First-principles data

DFT-PBE predicts that ordered Sc0.75In0.25N (C2/c) has a volume per atom of 11.9 A^3/atom. HSE06@PBE gives CdS2Te2Zn3 (Cmm2) (+2% biaxial strain in the (010) plane) a calculated minimum vertical band gap of 1.517 eV. DFT-PBE gives ZnLa2P2Te (P-6m2) (+1.5% biaxial strain in the (0001) plane) (remark: without LO-TO splitting) a top zone-centre optical mode of 414 cm⁻¹. PET-OMAD-S (machine-learned potential) predicts that As2IrMg (R3m) has a formation energy per atom of 0.07 eV per atom. DFT (LDA) predicts that InGaS2 (P-6m2) (remark: without LO-TO splitting) has a top zone-centre optical mode of 351 cm⁻¹. SevenNet-0+D3(BJ) (machine-learned potential) gives calomel (ClHg) (-1% biaxial strain in the (100) plane) a volume per atom of 27.8 A^3/atom. In the lab, unstrained ClHg (I4/mmm) shows a volume of 27.35 Å³/atom (diffraction). DFT-PBEsol gives CGeSiSn (Pmm2) (at 15 GPa) a unit-cell edge length a of 3.035 Å, a lattice parameter b of 3.959 Å, a c-axis length of 5.243 Å, a crystal density of 6.099 g/cm^3, an average nearest-neighbor distance of 2.036 Å and a minimum distance from C to its nearest neighbors of 1.833 Å. DFT-PBE gives Co3NiSi8 (Pmmm) (+1.5% uniaxial strain along [100]) a unit-cell edge length a of 3.850 Å, a lattice parameter b of 5.319 Å, a c-axis length of 7.598 Å, a crystal density of 4.911 g/cm^3, an average nearest-neighbor distance of 2.313 Å and a minimum distance from Ni to its nearest neighbors of 2.342 Å. LAK predicts that HfO9Pb3Zr2 (P3m1) (+1.5% biaxial strain in the (0001) plane) has a me* of 0.39 m₀. EAM (force field) predicts that Ni3Fe (I4/mmm) (+1.5% uniaxial strain along [110], other dimensions held) has a strain energy per atom of 3.839 meV atom⁻¹ and an applied uniaxial stress (σ > 0 for tension) of 7.337 GPa. AM05 gives B2 AlRu a density of states within about 0.2 eV of the Fermi energy of 0.774 states/eV per atom and an average band velocity magnitude at EF of 5.688 10⁵ m/s. DFT-PBE predicts that an isolated sheet of S4TiV has a work function Φ of 5.56 eV.